wurtzite CSn, (11-20) slab, 3.5 Å film, hydrogen-capped by vdW-DF-cx → electron affinity χ 1.60 eV
tetradymite-type Sb2SeTe2 in R-3m, rhombohedral, ultrathin sheet, 2 layers by HSE06 hybrid DFT → electron affinity χ 4.32 eV
Ga5InTe6 in Cm, monoclinic, ultrathin sheet, 1 layer by DFT-LDA → electron affinity χ 3.61 eV
Te8S in C2, (100) surface, 14.7 Å film by DFT (PBEsol) → electron affinity χ 4.20 eV
3C-SiC in F-43m, (110) surface, 15.5 Å film, hydrogen-capped by DFT-LDA → electron affinity χ 3.57 eV
SSeW in P-3m1, trigonal, ultrathin sheet, 5 layers by PBE+D3(BJ) (remark: doubtful) → electron affinity χ 3.61 eV
Mo2S3Se in C2/m, monoclinic, ultrathin sheet, 2 layers by PBE+D3(BJ) → electron affinity χ 3.90 eV
MgCdZn2O4 in Cm, (010) surface, 5.0 Å film by PBE+D3(BJ) → electron affinity χ 3.92 eV
alpha-F2Pb in Pnma, orthorhombic, (001) slab, 7.8 Å film by HSE06@PBE → electron affinity χ 2.00 eV
Cu2S2Se2W in Fmm2, orthorhombic, ultrathin sheet, 1 layer by rev-vdW-DF2 (remark: doubtful) → electron affinity χ 4.22 eV
Ge2SeS, sheet by HSE06@PBE → electron affinity χ 3.12 eV
In2N5Sc3 in Immm, orthorhombic, (010) slab, 6.9 Å film by DFT (PBE) → electron affinity χ 3.18 eV
AgP2 in P21/c, monoclinic, (001) slab, 7.1 Å film by DFT (PBEsol) → electron affinity χ 5.09 eV
As2GaIn2Sb in P3m1, trigonal, (11-20) slab, 6.6 Å film by HSE06 hybrid DFT → electron affinity χ 4.27 eV
Mg2ZnO3 in Immm, (010) surface, 4.2 Å film by DFT-LDA → electron affinity χ 3.09 eV
AlO3Y in R-3c, rhombohedral, (11-20) slab, 7.9 Å film by WC → electron affinity χ 2.33 eV
BiSbSe3, ultrathin sheet by HSE06 hybrid DFT → electron affinity χ 4.77 eV
In2SSe in P3m1, trigonal, ultrathin sheet, 3 layers by revPBE+D3(BJ) (remark: doubtful) → electron affinity χ 4.70 eV
GeS in R3m, rhombohedral, (11-20) slab, 7.5 Å film by HSEsol → electron affinity χ 3.89 eV [measured: GeS (Pnma): electron affinity 4.11 eV (photoemission ionisation energy minus band gap)]
GaS in R3m, rhombohedral, ultrathin sheet, 1 layer by DFT-LDA → electron affinity χ 4.01 eV
As2Ga3P in Pmn21, orthorhombic, (100) slab, 7.9 Å film by PBEsol+D3(BJ) → electron affinity χ 3.96 eV
Ge3S2Se2Sn in Pm, monoclinic, ultrathin sheet, 2 layers by HSE06@PBE (remark: doubtful) → electron affinity χ 3.55 eV
α-cristobalite GeO2, (100) slab, 5.0 Å film by HSE06@PBE → electron affinity χ 4.35 eV
C2/c FeO3Si clinopyroxene, (001) slab, 5.0 Å film by r2SCAN+rVV10 → electron affinity χ 4.63 eV